First-principles data

formula; symmetry; case; experimental value; method; remark; result
Al2Pd5Lu; #139; -; -; hybrid DFT (HSE06); doubtful: it includes the strain energy of another functional's geometry; energy of formation -1.13 eV/atom
HfGe3; #63; -; -; hybrid DFT (HSE06); doubtful: the k-mesh, or the interpolation on it, may be too coarse; density of states within about 0.2 eV of the Fermi level 0.300 states/eV per atom
Ti2SiCrC4; #156; with the lattice vectors of Ti2SiMoC4; -; PBEsol+DMFT; -; "largest lasting moment of a d shell in the paramagnet 1.308 μB; largest instantaneous moment of a d shell 2.211 μB"
B2 magnesium monoxide; -; under 16 GPa pressure; MgO (Fm-3m) at ambient pressure: volume 9.34 Å³/atom (diffraction); DFT (r2SCAN); -; volume 8.3 Å³/atom
MgSr4O5; #139; -; -; DFT-PBEsol; -; mean electron mass 0.57 m_e
Ga2SiO; I-42d; -; -; DFT-PBEsol; -; volume 16.5 Å³/atom
WZr2S2Se4; #156; -; -; rev-vdW-DF2; -; density of states within about 0.2 eV of the Fermi level 0.280 states/eV per atom
Pd7Fe2; #189; -; -; optPBE-vdW; doubtful: it includes the strain energy of another functional's geometry; energy of formation -0.05 eV/atom
Bi4Sc5S; #139; -; -; PET-OMat-S (machine-learned potential); without LO-TO splitting; top optical phonon 324 cm-1
CuSnBi; I4mm; -; -; BEEF-vdW; -; density of states within about 0.2 eV of the Fermi level 0.476 states/eV per atom
Ni6Sc2B; #225; +2.4% uniaxial deformation along [110]; -; DFT (r2SCAN); -; "density of states within about 0.2 eV of the Fermi level 0.592 states/eV per atom; energy relative to the unstrained cell -0.465 meV/atom; uniaxial stress, positive in tension 0.790 GPa"
SnGa5Ba5; #187; (0001) plane strained biaxially by +1.2%; -; SG4; -; density of states within about 0.4 eV of the Fermi level 0.433 states/eV per atom
VRbBr6; #216; with the lattice vectors of CsVBr6; -; rSCAN; -; theoretical band gap 0.51 eV
Cr2As; Fm-3m; -; -; DFT-PBEsol; not the ground state; bulk modulus 154 GPa
LaSiNbO6; #163; -; -; SevenNet-l3i5 (machine-learned potential); -; "shear modulus (Hill average) 58.79 GPa; Young's modulus (Hill average) 156.2 GPa; elastic constant C11 283.4 GPa; elastic constant C12 140.1 GPa; elastic constant C13 96.48 GPa; elastic constant C33 185.6 GPa"
SiSb2Te4; #166; R-3m configuration, 20% heteroatomic pairs; -; rev-vdW-DF2; -; energy of formation -0.02 eV/atom
H4CrO2Cl2; #12; ↑↑ spin arrangement; -; hybrid DFT (HSE06); -; net moment 0.44 μB/atom
SnIrZrLi; #215; -; -; DFT (r2SCAN); -; volume 17.2 Å³/atom
VPtS4; Cm; spins 120° spiral; -; DFT (LDA); -; net moment 0.00 μB/atom
1T-vanadium(IV) telluride; -; (0001) plane strained biaxially by -1.5%; -; rev-vdW-DF2; -; strain normal to the (0001) plane 3.134 %
Zr2Ti2Ag; Cmmm; -; -; r²SCAN+SOC; -; density of states within about 0.2 eV of the Fermi level 1.078 states/eV per atom
Al4Pd3AgSr2; #115; -; -; DFT-PBEsol; -; energy of formation -0.61 eV/atom
Sc2FeVO6; R3; -2.4% biaxial strain in the (0001) plane; -; hybrid DFT (HSE06); doubtful; theoretical band gap 2.03 eV
RhLiK2F6; #225; -; -; hybrid DFT (HSE06); -; "onset of strong absorption (10 per μm) 7.598 eV; reflectance at 589 nm 4.219 %; refractive index at 589 nm 1.517; extinction coefficient at 589 nm 0.000; refractive index at 193 nm 1.714; extinction coefficient at 193 nm 0.000"